DFT results

Calculations on LaCoIrGe2 (I-4m2) with PET-OMat-S (machine-learned potential) yield a ΔH_f of -0.7 eV/atom.
Calculations on indium orthophosphate (InPO4) (I-4) with PBEsol yield a G_Hill of 8.54 GPa, an isotropic Young's modulus in the Voigt–Reuss–Hill (VRH) scheme of 22.07 GPa, a second-order elastic constant C11 of 34.97 GPa, a second-order elastic constant C12 of 0.99 GPa and a second-order elastic constant C13 of 15.66 GPa.
Experimentally, Cd0.25Zn0.75S (alloy, P63mc) has a band gap of 3.2 eV (film, optical absorption). Calculations on ordered Cd0.25Zn0.75S (R3m) (at 3 GPa) with DD-r2SCANH yield a calculated bandgap energy of 3.4 eV.
Calculations on MoAl (Pmma) with r²SCAN yield a density of states within about 0.2 eV of the Fermi energy of 0.535 states/eV per atom, a Fermi-surface average of v_F of 5.635 10⁵ m/s, an intraband plasma frequency ω_p (isotropic average) of 5.917 eV and a direction-averaged ρλ of 9.047 10⁻¹⁶ Ω m².
Calculations on F6In2Zr (C2/m) (+2% uniaxial strain along [100]) with HSE06 yield a calculated lowest direct bandgap of 3.951 eV.
Calculations on AlCu3 (I4/mmm) with PBEsol yield a room-temperature resistivity of 4 micro-ohm cm.
With MS-B86bl, we obtain for GaHfZnZr (I-4m2) a density of states within about 0.2 eV of the Fermi energy of 0.685 states/eV per atom and a Fermi-surface average of v_F of 3.971 10⁵ m/s.
With HSE06, we obtain for AgCl4Cs5 (I4/mmm) (+1.6% uniaxial strain along [001]) an a of 5.060 angstrom, a lattice parameter c of 36.46 angstrom, a calculated density of 3.252 g/cm3, an avg. NN distance r_NN of 3.540 angstrom, a shortest Ag–neighbor distance in the first coordination shell of 3.578 angstrom and a longest center-to-vertex distance in the Ag coordination polyhedron of 3.851 angstrom.